First-principles data

tetragonal Mg2La3In(110) surface (P4/mmm, #123), 8.3 Å thick layer / hybrid DFT (HSE06) / mean density of states in a window of roughly ±0.2 eV centred on EF 0.923 states/eV per atom
cubic Ca6Si2NF (Fm-3m, #225) / r2SCAN+SOC / hole eff. mass (directional harmonic avg.) 0.115 m_e
orthorhombic LaIrIn2(001) surface (Cmcm, #63), 12.2 Å thick layer / DFT (PBEsol) / surface energy per unit area 1.19 J/m2
La4Y2C3Se3 (C2/m) / vdW-DF3-opt1 / average volume per atom 22.6 Å3/atom
YPd8Ga4 (C2/m), neutral Pd vacancy (14-fold site), 26-atom cell / DFT (PBEsol) / mean density of states in a window of roughly ±0.4 eV centred on EF 0.419 states/eV per atom
rhombohedral GdTlSe2(11-20) surface (R-3m, #166), 6.2 Å thick layer / DFT (r2SCAN) / VBM depth below vacuum 4.21 eV
trigonal TaSn3SSe7 (P3m1, #156), Te_S, sublattice concentration 1/4 / DFT (LDA) / mean density of states in a window of roughly ±0.4 eV centred on EF 0.218 states/eV per atom
monoclinic La2Ru2Zn (C2/m, #12), neutral La_Ru, supercell size: 30 atoms, reference: pure elements / DFT (PBEsol) / energy of formation 1.00 eV
Ti2NiAl3, (10-10)-oriented slab, ~9 Å thick, indexed on the ordered crystal's axes, outermost Al replaced by Si / DFT (r2SCAN) / calculated band gap 0.00 eV
cubic IrAsTe (P2_13, #198) / hybrid DFT (HSE06) / length of lattice vector a 6.168 Å / theoretical density 11.18 g/cm3 / mean nearest-neighbor separation 2.536 Å / shortest nearest-neighbor distance 2.505 Å [experiment: IrAsTe (pyrite-type derivative): density = 11.19 g/cm³ (298 K, X-ray density)]
Nb6Mo5Rh (C2/m), neutral Rh-on-Mo antisite (site 2 of 3), 24-atom cell, from the pure elements / hybrid DFT (HSE06) (remark: doubtful: it includes the strain energy of another functional's geometry) / energy of formation -0.93 eV
rock-salt PuSb / optB86b-vdW / net magnetic moment μ 2.50 μB per atom [experiment: saturation moment per atom = 0.34 μB (single crystal, 5 K, SQUID magnetization)]
L12 CrPt3(311) surface (Pm-3m, #221), 4.7 Å thick layer / vdW-DF-cx (remark: doubtful: it includes the strain energy of another functional's geometry) / surface energy per unit area 2.65 J/m2
monoclinic RhPt8Al2 (C2/m, #12) / HLE17 / calculated band gap 0.00 eV
CaIrB (C2/m) / DFT (LDA) (remark: doubtful: it includes the strain energy of another functional's geometry) / formation enthalpy -0.51 eV per atom
Sc3Co2Pd (P4/mmm), Al substituting for Co, 1 in 8 / DFT (r2SCAN) / mean density of states in a window of roughly ±0.4 eV centred on EF 0.436 states/eV per atom / near-EF spin polarization 29.18 % / maximum local spin moment 1.377 Bohr magnetons
tetragonal PdTl2Br4Cl2 (I4/mmm, #139) / DFT (LDA) / average volume per atom 25.5 Å3/atom
Hf2Sn (I4/mcm) / PET-OMAD-S (machine-learned potential) / lowest Γ-point phonon frequency excluding acoustic modes (imaginary reported as negative) 43.24 cm-1
monoclinic ordered Sn0.5Ge0.5Se2 (C2/c, #15) / r2SCAN+D3(BJ) (remark: doubtful) / electron effective mass m* 0.33 m_e
triclinic Au5In6Sb4 (P1, #1) / hybrid DFT (HSE06) / mean density of states in a window of roughly ±0.4 eV centred on EF 0.321 states/eV per atom
Li2O (Pnma), Fe substituting for Li (3-fold site), 1 in 16 / DSH (remark: doubtful) / calculated largest spacing between adjacent energy levels near the Fermi level 4.245 eV [experiment: undoped Li2O (Fm-3m): band gap = 8.0 eV (single crystal)]
FeIr2Ga4 (C2/m) / HISS / calculated band gap 0.00 eV
trigonal Sr2Mg6Sn3 (P31m, #157) / r2SCAN+rVV10 / mean density of states in a window of roughly ±0.4 eV centred on EF 0.303 states/eV per atom
tetragonal Ta2NbSb (P4_2/mmc, #131), neutral Vac_Sb, supercell size: 32 atoms, reference: pure elements / DFT (LDA) (remark: doubtful: it includes the strain energy of another functional's geometry) / energy of formation 5.52 eV